MgCd4Zn2Te7 (Imm2, orthorhombic) (-1% uniaxial strain along [100]) was studied in PBEsol, where its cell volume per atom equals 32.1 Å^3/atom.
Y4BiTe3 (P2/c, monoclinic) was studied in PBEsol, where its cell volume per atom equals 28.7 Å^3/atom.
Cd3ZnS3Te (P3m1, trigonal) (+2% uniaxial strain along [11-20]) was studied in PBEsol, where its cell volume per atom equals 25.6 Å^3/atom.
U2Zr (P6/mmm, hexagonal) was studied in LDA+SOC, where its cell volume per atom equals 19.5 Å^3/atom.
UCo2Ni2Sn (Imm2) was studied in MACE-MPA-0 (machine-learned potential), where its cell volume per atom equals 14.5 Å^3/atom.
Within HSE06, BaSrCl4 (P4/mmm, tetragonal) (+2.4% biaxial strain in the (110) plane) is found to have a cell volume per atom of 31.9 Å^3/atom.
In4Al2Sb3As3 (P3m1, trigonal) was studied in r²SCAN, where its cell volume per atom equals 29.8 Å^3/atom.
V3Nb (Cmcm, orthorhombic) was studied in PBEsol, where its cell volume per atom equals 14.1 Å^3/atom.
Na2SiN2 (C2/m, monoclinic) was studied in PET-OMat-S+D3(BJ) (machine-learned potential), where its cell volume per atom equals 15.1 Å^3/atom.
ScFeC2 (Amm2, orthorhombic) (+0.8% biaxial strain in the (001) plane) was studied in MACE-MPA-0 (machine-learned potential), where its cell volume per atom equals 10.7 Å^3/atom.
Within PET-OMat-S (machine-learned potential), CaPdPO6 (P312, trigonal) (-1.2% biaxial strain in the (0001) plane) is found to have a cell volume per atom of 11.6 Å^3/atom.
LaPtSbO6 (P312, trigonal) was studied in SevenNet-l3i5 (machine-learned potential), where its cell volume per atom equals 14.4 Å^3/atom.
Within r²SCAN, Ta2TiO6 (Cm, monoclinic) is found to have a cell volume per atom of 11.4 Å^3/atom.
Within PBEsol, TaNi3AlGa (Pmm2) is found to have a cell volume per atom of 12.4 Å^3/atom.
Within HSE06, strontium metaniobate (SrNb2O6) (P-31m, trigonal) is found to have a cell volume per atom of 14.4 Å^3/atom. Experimentally, SrNb2O6 (P21/c) has a volume of 13.18 Å³/atom (diffraction).
CoRu3Cu4 (P4mm, tetragonal) was studied in PBEsol, where its cell volume per atom equals 12.1 Å^3/atom.
Within PBEsol, cubic Laves phase NbCo2 (+3% uniaxial strain along [001]) is found to have a cell volume per atom of 12.3 Å^3/atom. When unstrained NbCo2 (Fd-3m) is measured, the volume is 12.95 Å³/atom (diffraction).
Cd3Be5S4Se4 (P3m1) (at 12 GPa) was studied in r²SCAN, where its cell volume per atom equals 17.1 Å^3/atom.
Within PBEsol, Sr3MoO6 (C2/m, monoclinic) (-2.25% uniaxial strain along [010]) is found to have a cell volume per atom of 14.5 Å^3/atom.
Within GFN1-xTB (tight binding), Pb3SnTe4 (C2/m) (-1% biaxial strain in the (001) plane) is found to have a cell volume per atom of 28.5 Å^3/atom.
VGeO4 (I-4, tetragonal) was studied in PBEsol, where its cell volume per atom equals 18.3 Å^3/atom.
Within r²SCAN, Ti4CoNi3Si4 (Pm) (-3% uniaxial strain along [010]) is found to have a cell volume per atom of 12.8 Å^3/atom.
Within r²SCAN, Rh5CuGa4 (P4/mmm, tetragonal) is found to have a cell volume per atom of 13.5 Å^3/atom.
Within r²SCAN, BaLaFeBiO6 (Cm, monoclinic) is found to have a cell volume per atom of 14.3 Å^3/atom.
ScPd6Sn2 (P-62m) was studied in PBEsol, where its cell volume per atom equals 16.4 Å^3/atom.
FeNi6Ge (P4/mmm, tetragonal) was studied in PBEsol, where its cell volume per atom equals 10.8 Å^3/atom.
Within r²SCAN, Mg5B3O9F (Cm) is found to have a cell volume per atom of 9.7 Å^3/atom.
Within PBEsol, TaCo3 (P63/mmc, hexagonal) is found to have a cell volume per atom of 11.5 Å^3/atom. As measured, TaCo3 (Pm-3m) has a volume of 12.36 Å³/atom (diffraction).
Within PBEsol, SrTi3O7 (P21/m, monoclinic) (-2% uniaxial strain along [100]) is found to have a cell volume per atom of 12.0 Å^3/atom.
Zr2Ir (I4/mcm, tetragonal) was studied in r²SCAN, where its cell volume per atom equals 20.4 Å^3/atom.
La2SeO5 (Aem2, orthorhombic) was studied in HSE06+D3(BJ), where its cell volume per atom equals 16.1 Å^3/atom.
CaPdGa (P21/c, monoclinic) (+2% biaxial strain in the (100) plane) was studied in PET-OMat-S (machine-learned potential), where its cell volume per atom equals 21.7 Å^3/atom.